DFT (r2SCAN) predicts that Nb1 O1 (No. 221) has a volume of 13 Å³ per atom. In the lab, Nb1 O1 (Pm-3m) shows a volume of 12.44 Å³/atom (diffraction).

HSE06+D3 predicts that h-BN (P63/mmc) has a volume of 9 Å³ per atom. When it is measured, the volume is 9.04 Å³/atom (diffraction).

DFT (r2SCAN) predicts that Cu1 Li3 O2 (No. 122) has a volume of 9 Å³ per atom.

DFT (r2SCAN) predicts that Co2 O4 Pd1 (No. 164) has a volume of 10 Å³ per atom.

DFT (r2SCAN) predicts that Al2 Ca1 O6 Si1 (No. 5) has a volume of 11 Å³ per atom.

hybrid DFT (HSE06) gives Cs2HfO3 (Cmcm) a volume of 22 Å³ per atom.

r²SCAN+rVV10 gives Al1 Be2 Sb1 Te2 (No. 47) a volume of 31 Å³ per atom.

DFT (r2SCAN) gives C3 S6 Zr7 (No. 162) a volume of 17 Å³ per atom.